1. KBF4 (F-43m): HSE06 V/N 16 Å3/atom; vs lab value: KBF4 (Pnma): volume 11.61 Å³/atom (diffraction)